Simulation summary

- hexagonal LaPt₅ (space group P6/mmm), (0001) plane strained biaxially by -3%: PBEsol a-axis length 5.221 Å, c lattice constant 4.472 Å, calculated density 17.53 g cm⁻³, average distance from each atom to its closest neighbor 2.707 Å, shortest Pt nearest-neighbour distance 2.611 Å, maximum first-shell bond length around platinum 2.697 Å; vs expt.: unstrained LaPt5 (P6/mmm): a = 5.393, c = 4.388 Å
- monoclinic Co₃Ni₄Cu (space group P2/m): PBE a-axis length 4.312 Å, lattice constant b 4.985 Å, c lattice constant 4.346 Å, calculated density 8.959 g cm⁻³, average distance from each atom to its closest neighbor 2.480 Å, ∠(a, c) of the conventional cell 109.5 deg
- Co (space group Fm-3m): r2SCAN a-axis length 3.515 Å, calculated density 9.010 g cm⁻³, average distance from each atom to its closest neighbor 2.486 Å; vs expt.: a = 3.55 Å (fcc (β), 293 K), density = 8.79 g/cm³ (cubic, X-ray)
- trigonal Ga₂InN₃ (space group P3̄m1), uniaxial strain ε = +2% along [112̄0]: PBE a-axis length 3.123 Å, c lattice constant 7.677 Å, calculated density 7.486 g cm⁻³, average distance from each atom to its closest neighbor 2.150 Å, shortest In nearest-neighbour distance 2.309 Å, maximum first-shell bond length around indium 2.315 Å
- YTaO4 (space group P-4m2): PBE a-axis length 3.585 Å, c lattice constant 5.435 Å, calculated density 7.938 g cm⁻³, average distance from each atom to its closest neighbor 2.100 Å; vs expt.: YTaO4 (phase not stated): density = 7.5 g/cm³ (Nb-activated phosphor)
- IrAl2 (space group P4/mmm): PBE a-axis length 4.290 Å, c lattice constant 2.817 Å, calculated density 7.884 g cm⁻³, average distance from each atom to its closest neighbor 2.566 Å, shortest Ir nearest-neighbour distance 2.566 Å, maximum first-shell bond length around iridium 2.817 Å
- tetragonal SbTe₄ (space group P4/mcc), (001) plane strained biaxially by -2.25%: PBE a-axis length 6.328 Å, c lattice constant 8.201 Å, calculated density 6.394 g cm⁻³, average distance from each atom to its closest neighbor 2.958 Å, shortest Te nearest-neighbour distance 2.891 Å, maximum first-shell bond length around tellurium 2.891 Å
- tetragonal CoCu₂ (space group I4/mmm), (110) plane strained biaxially by +2%: PBEsol a-axis length 2.447 Å, c lattice constant 11.25 Å, calculated density 9.185 g cm⁻³, average distance from each atom to its closest neighbor 2.447 Å, shortest Co nearest-neighbour distance 2.447 Å, maximum first-shell bond length around cobalt 2.570 Å
- monoclinic MgZnW₂O₈ (space group P2), uniaxial strain ε = -1.2% along [001]: PBEsol a-axis length 4.702 Å, lattice constant b 5.719 Å, c lattice constant 4.871 Å, calculated density 7.420 g cm⁻³, average distance from each atom to its closest neighbor 1.878 Å, shortest Zn nearest-neighbour distance 2.022 Å
- InAl5P6 (space group Cm): PBE a-axis length 20.46 Å, lattice constant b 3.935 Å, c lattice constant 6.463 Å, calculated density 2.780 g cm⁻³, average distance from each atom to its closest neighbor 2.392 Å, ∠(a, c) of the conventional cell 90.04 deg
- tetragonal Mn₆SnGeC₂ (space group P4/mmm): PBEsol a-axis length 3.793 Å, c lattice constant 7.588 Å, calculated density 8.289 g cm⁻³, average distance from each atom to its closest neighbor 2.048 Å
- tetragonal SnSb₂Te₄ (space group I4̄m2): PBEsol a-axis length 6.110 Å, c lattice constant 12.18 Å, calculated density 6.372 g cm⁻³, average distance from each atom to its closest neighbor 3.039 Å; vs expt.: SnSb2Te4 (trigonal, R-3m): density = 6.493 g/cm³ (calculated from lattice parameters)
- orthorhombic WNiSi (space group Amm2), P = 6 GPa: PBEsol a-axis length 7.549 Å, lattice constant b 4.761 Å, c lattice constant 7.965 Å, calculated density 12.56 g cm⁻³, average distance from each atom to its closest neighbor 2.399 Å, shortest Ni nearest-neighbour distance 2.232 Å
- trigonal Li₂Ag₄O₃ (space group P3̄m1): PBEsol a-axis length 3.071 Å, c lattice constant 13.77 Å, calculated density 7.281 g cm⁻³, average distance from each atom to its closest neighbor 2.159 Å, shortest Li nearest-neighbour distance 1.910 Å, maximum first-shell bond length around lithium 1.910 Å
- orthorhombic NbMnC (space group Pnc2): PBEsol a-axis length 5.100 Å, lattice constant b 4.612 Å, c lattice constant 5.919 Å, calculated density 7.627 g cm⁻³, average distance from each atom to its closest neighbor 2.046 Å, shortest C nearest-neighbour distance 2.039 Å
- monoclinic Hf₂TaS₅Se (space group Cm), (001) plane strained biaxially by +3%: PBE+D3(BJ) a-axis length 13.61 Å, lattice constant b 3.615 Å, c lattice constant 8.358 Å, calculated density 6.558 g cm⁻³, average distance from each atom to its closest neighbor 2.513 Å, shortest Ta nearest-neighbour distance 2.458 Å